Simulation summary

| compound | space group | case | functional | remark | result |
|---|---|---|---|---|---|
| VRe4C3 | P-6m2 | - | r2SCAN | - | D_calc 15.79 g/cm3; ΔE vs. competing phases 65 meV/atom; E_coh 7.36 eV/atom; density of states at the Fermi energy 0.36 per eV per atom |
| orthorhombic TaKTeO₆(301) surface | Imma | - | r2SCAN | may be polar | surface energy 1.17 J/m2 |
| tetragonal ordered Mg₀.₂₅Zn₀.₇₅Se(103) surface | I4̄2m | - | r2SCAN | - | surface energy 0.57 J/m2 |
| Na2BaHgTe2 | P-3m1 | neutral Te vacancy | r²SCAN+rVV10 | - | total magnetic moment difference (cell with one vacancy minus perfect cell) 0.00 μB |
| α-Mo₃Eu₂O₁₂ | - | - | r²SCAN+U | - | shear modulus of elasticity 22 GPa; elastic modulus 60 GPa |
| Cs5Ge3 | C2 | - | r2SCAN | - | magnetic moment 0.00 μB/atom |
| LaPt4B | P6/mmm | - | r2SCAN | - | compression modulus 191 GPa |
| rhombohedral SnNiO₃ | R3c | - | HSE06 | - | largest local moment 1.70 μB; magnetisation μ_0M 0.00 T; FM stabilisation energy against the most favourable competing order -15 meV per magnetic atom |
| triclinic SrBaC₃(021̄) surface | P1̄ | - | r²SCAN+rVV10 | - | ionization energy 2.55 eV |
| LiNi5Sn3 | Cmcm | (111) surface, no spin | r2SCAN | perhaps lowered by a distortion | surface energy 1.01 J/m2 |
| monoclinic Sc₁₅GdBa₁₆O₄₀ | Pm | pH: 7 | a Pourbaix diagram (r²SCAN, with tabulated energies of ions and oxides) | - | Pourbaix decomposition energy at pH 7 and 1.23 V 0.50 eV/atom; fraction of atoms, not counting oxygen and hydrogen, that pass into solution or the gas phase at pH 7 and a potential of 1.23 V 53 %; volume of O-bearing solid corrosion products normalized to the volume of material consumed (pH 7, 1.23 V) 0.4 |
| Pu2C3-type Y₂C₃ | - | - | r2SCAN | - | mean atomic volume 14.0 Å³/atom |
| triclinic In₃Zn₇Mg₂Li₃Se₂S₁₃(31̄4) surface | P1 | - | r2SCAN | - | surface energy 0.57 J/m2 |
| Li4BeAl6SiO8N4 | Pmn21 | - | r²SCAN+rVV10 | - | shear modulus of elasticity 77 GPa; elastic modulus 193 GPa |
| monoclinic ReSrO₄ | P2₁/c | - | r2SCAN | - | formation energy from the elements -2.35 eV/atom |
| monoclinic Ge₇As₆ | C2/m | - | r2SCAN | - | shear modulus of elasticity 13 GPa; elastic modulus 30 GPa |
| orthorhombic CrTaB₂ | Cmcm | - | r2SCAN | - | magnetic moment 0.00 μB/atom |
| RbKSn2O3 | P213 | - | r²SCAN+rVV10 | - | D_calc 4.53 g/cm3; ΔE vs. competing phases 4 meV/atom; E_coh 4.08 eV/atom |
| HfRuIrIn | P42/mmc | - | r2SCAN | - | shear modulus of elasticity 105 GPa; elastic modulus 271 GPa |
| trigonal Hf₂YN₃ | P3̄m1 | - | r2SCAN | - | formation energy from the elements -1.94 eV/atom |
| Zr7Ga4C5 | P-3m1 | - | r2SCAN | - | mean atomic volume 15.6 Å³/atom |
| Zn2SnSiN4 | Pna21 | Al on Si's site | r²SCAN+rVV10, against HSE06's band edges | - | ionization energy of the deepest defect level, measured from the nearer band edge 0.41 eV; aluminum acceptor ionization energy 0.41 eV |
| monoclinic KBC₆H₂ | C2/m | - | r2SCAN | - | formation energy from the elements -0.09 eV/atom |
| orthorhombic TaYLa₂O₅Se₂ | Cmcm | - | r2SCAN | - | mean atomic volume 19.1 Å³/atom |